Compound	Space group	System	Theory	Result	lab value
La6ZnSi2	Immm	-	DFT (r2SCAN)	calculated band gap Eg 0.00 eV	-
Hf4Rh5Ir	Cmmm	-	DFT (r2SCAN)	volumetric mass density 14.21 g/cm³; formation energy ΔEcp relative to the most competing phases 108 meV/atom; cohesive energy 6.84 eV atom⁻¹; DOS at EF 0.66 per eV per atom	-
NiSi3P4	I-42m	V_Ni⁰ defect	DFT (r2SCAN)	change in net magnetic moment per vacancy 0.00 μB	-
ZnTi8Sn7F48	Fm-3m	-	PBE0	total magnetic moment per atom 0.00 μ_B/atom	-
Na3Pd	Fm-3m	(1 1 1) face	DFT (r2SCAN)	surface energy 0.29 J/m^2	-
YSb3Te6	P21/m	-	hybrid DFT (HSE06)	calculated band gap Eg 0.71 eV	-
monoclinic aluminium niobate	-	-	DFT (r2SCAN)	volumetric mass density 4.33 g/cm³; formation energy ΔEcp relative to the most competing phases -27 meV/atom; cohesive energy 6.66 eV atom⁻¹	-
Sc3AgGa2	P-3m1	(11-21) face	DFT (r2SCAN)	surface energy 1.40 J/m^2	-
Sb3AsTe6	R3m	-	r2SCAN+rVV10	total magnetic moment per atom 0.00 μ_B/atom	-
Hf3N2	Immm	(0 0 1) face	the study of adsorption in HSE06 (starting from r2SCAN's structures)	O adsorption energy (HSE06) -2.72 eV	-
ScHf2N3	P-3m1	(0001) face, sites: 1	RPA, on RPBE's structures	F adsorption energy (RPA) -3.64 eV	-
zinc-blende mercuric selenide	-	-	HSEsol	volume 28.4 Å³/atom	volume = 27.98 Å³/atom (diffraction)
HfTi2C3	Immm	-	DFT (r2SCAN)	H adsorption energy (r2SCAN) -0.72 eV; adsorption energy of OH calculated with the r²SCAN functional -0.379 eV; r2SCAN adsorption energy of H relative to that of OH -0.34 eV	-
Co2Si3	P63/mmc	no spin	DFT (r2SCAN)	formation energy from the elements -0.28 eV atom⁻¹	-
Rb2Ca6Si4O15	P2/c	-	DFT (r2SCAN)	volumetric mass density 3.54 g/cm³; formation energy ΔEcp relative to the most competing phases 9 meV/atom; cohesive energy 5.92 eV atom⁻¹	-
LiNiSnO4	Imma	-	r2SCAN+U	volume 11.0 Å³/atom	-